BaCs2I4 (C2/m) by SG4 -> theoretical band gap 3.42 eV
(100) Ir8Mg surface (I4/mmm), 8.2 Å film by DFT-r2SCAN -> theoretical band gap 0.00 eV
(010) In5P2Sb3 surface (Immm), 5.8 Å film by r2SCAN+SOC -> theoretical band gap 0.00 eV
Cu3In (I4/mmm) by DFT-HSE06 -> theoretical band gap 0.00 eV
CaSr2BaS4 (Cmmm) by DFT-HSE06 -> theoretical band gap 3.24 eV
(001) ZrLu2O5 surface (Cmcm), 5.4 Å film by HISS+SOC -> theoretical band gap 4.58 eV
(100) CuAgS surface (Pnma), 15.9 Å film by DFT (LDA) -> theoretical band gap 0.34 eV; vs observed: bulk CuAgS (room-temperature orthorhombic (beta), Cmc21): band gap = 1.25 eV (powder, 300 K, diffuse reflectance)
Ag2Au5Hf (Fmmm) by MS1 -> theoretical band gap 0.00 eV
ZnMgAlSbO6 (R3) by DFT (LDA) -> theoretical band gap 2.47 eV
LiNbFeSn (F-43m) by DFT-HSE06 -> theoretical band gap 1.17 eV
(11-20) SnInI3 surface (R-3), 8.0 Å film by DFT (LDA) -> theoretical band gap 1.85 eV
(110) W3Nb surface (Fm-3m), 9.0 Å film by DFT-HSE06 -> theoretical band gap 0.00 eV
(10-11) Co2Sb3 surface (R-3c), 7.9 Å film by DFT-PBEsol -> theoretical band gap 0.00 eV
BiSbSeTe2 (R-3m), sheet, 3 layers by HSE06+D3(BJ) -> theoretical band gap 0.71 eV
ZnNi2Mo, slab model of the (110) surface, about 7 Å thick, with W for the outermost Mo by DFT-r2SCAN -> theoretical band gap 0.00 eV
MgTi4O8 (F-43m) by DFT (LDA) -> theoretical band gap 0.00 eV
Sb2Te2Se (Cm) by r2SCAN+D3(BJ) -> theoretical band gap 0.20 eV; vs observed: Sb2Te2Se (alloy, R-3m): band gap = 0.38 eV (4.2 K, infrared transmission)
NaVF4 (P21/c), (001) surface, 3.7 Å film by HISS -> theoretical band gap 5.54 eV
(10-10) PdPt2La3Mg3 surface (P-62m), 6.6 Å film by DFT-PBEsol -> theoretical band gap 0.00 eV
Ag2BaO2 (I4_1/amd) by DFT-HSE06 -> theoretical band gap 3.08 eV
(010) PdNbSi surface (Pnma), 7.5 Å film by DFT-HSE06 -> theoretical band gap 0.00 eV
(100) Ag2Sr2Ge surface (C2/c), 9.8 Å film by LDA (VWN) -> theoretical band gap 0.00 eV
Al2VO5 (Cmcm), (001) surface, 14.3 Å film by vdW-DF-cx -> theoretical band gap 0.00 eV
InHgPS (Cm) by DFT-HSE06 -> theoretical band gap 0.91 eV
Ga6S6Te2Se (C2/m) by DFT (LDA) -> theoretical band gap 0.00 eV
(100) CoTi3 surface (Imm2), 5.7 Å film by DFT-r2SCAN -> theoretical band gap 0.00 eV; vs observed: bulk CoTi3 (phase not stated): band gap = 0 eV (a metal, no gap)
(10-10) V7Ti5 surface (P-3m1), 8.6 Å film by DFT-PBEsol -> theoretical band gap 0.00 eV
(110) Pd2Sc2Ge3 surface (Cmcm), 7.8 Å film by DFT-HSE06 -> theoretical band gap 0.00 eV
(11-20) CrN2 surface (P-6m2), 6.7 Å film by r2SCAN+rVV10 (remark: doubtful) -> theoretical band gap 0.00 eV
ZrHfAsP (P-3m1) by DFT-PBEsol -> theoretical band gap 0.00 eV
(100) CoZrSi surface (P4/nmm), 16.7 Å film by v2-sregTM -> theoretical band gap 0.00 eV
(010) Ru2Y3Ge4 surface (C2/m), 6.4 Å film by DFT-HSE06 -> theoretical band gap 0.00 eV